compound  space group  experiment  method  result
NdReB2  #62  -  GGA-PBE  mass density 10.79 g/cm3; formation energy with respect to competing phases 76 meV atom⁻¹; total DOS at the Fermi energy 0.16 per eV per atom
Zr2RuCd  #225  -  r²SCAN  bulk modulus B 141 GPa
YAg2Ge2  #139  -  r²SCAN  volume per atom 19.6 Å³ per atom
KLuZnSe3  Cmcm  -  r²SCAN+rVV10  volume per atom 25.9 Å³ per atom
CrCoAs  P-62m  -  GGA-PBE  maximum magnetic moment on an individual atom 2.59 μB; volume magnetization μ0M 0.31 T; magnitude of the spin polarisation P at the Fermi energy 7 %; magnetic energy difference ΔE = E_other − EFM (lowest-energy other order) -57 meV per magnetic atom
copper manganese antimonide (MnCuSb)  #216  ordered moment 3.8 μB (single crystal, for Mn, single-crystal neutron diffraction at low temperature)  r²SCAN  maximum magnetic moment on an individual atom 4.19 μB; volume magnetization μ0M 0.00 T; magnitude of the spin polarisation P at the Fermi energy 0.0 %; magnetic energy difference ΔE = E_other − EFM (lowest-energy other order) -46 meV per magnetic atom
RbZn4AsP2  P4/mmm  -  HSE  theoretical smallest valence-to-conduction band separation at the same k-point 1.05 eV
RbBaFe4P4  #65  -  r²SCAN  magnetic moment per atom 0.00 μB/atom
V2Mn2AlC3  #194  -  GGA-PBEsol  magnetic moment per atom 0.00 μB/atom
Rb2LiAlF6  #166  -  HSE  theoretical bandgap 9.80 eV
LiLaCdAs2  P3m1  -  r²SCAN  formation energy from the elements -1.09 eV atom⁻¹
NaUF6  #148  -  r²SCAN+rVV10  mass density 5.02 g/cm3; formation energy with respect to competing phases -40 meV atom⁻¹; cohesion energy 5.22 eV atom⁻¹
Na2SiSe3  P-1  -  HSE  theoretical bandgap 3.19 eV
Ca2AlSbO6  #14  -  r²SCAN  G-modulus 106 GPa; modulus of elasticity in tension 267 GPa
TlBaPO4  #164  -  HSEsol  theoretical smallest valence-to-conduction band separation at the same k-point 5.09 eV; theoretical band gap including spin-orbit coupling 4.76 eV; mass density 6.48 g/cm3; formation energy with respect to competing phases 41 meV atom⁻¹
Na2AgCoF6  #14  -  r²SCAN  mass density 4.37 g/cm3; formation energy with respect to competing phases 18 meV atom⁻¹; cohesion energy 3.84 eV atom⁻¹
Ra2LaBiO6  C2/m  -  HSE  theoretical smallest valence-to-conduction band separation at the same k-point 3.72 eV
CrMoH2Cl4  #83  -  r²SCAN+U  magnetic moment per atom 0.00 μB/atom
Rb2O  P-6  -  an optimally tuned hybrid (PBE-based, with a spin-orbit correction)  min. direct gap minus Eg (optimally tuned hybrid DFT) 0.03 eV
LiUCoIr5  #123  -  GGA-PBE  volume per atom 14.6 Å³ per atom
LaReN3  #167  -  r²SCAN  volume per atom 12.2 Å³ per atom
CaCo3B2  P6/mmm  -  r²SCAN  formation energy from the elements -0.21 eV atom⁻¹
AlCr(BO3)2  #148  -  r²SCAN+U  bulk modulus B 221 GPa
RbTlBi2O4  #5  -  r²SCAN  magnetic moment per atom 0.00 μB/atom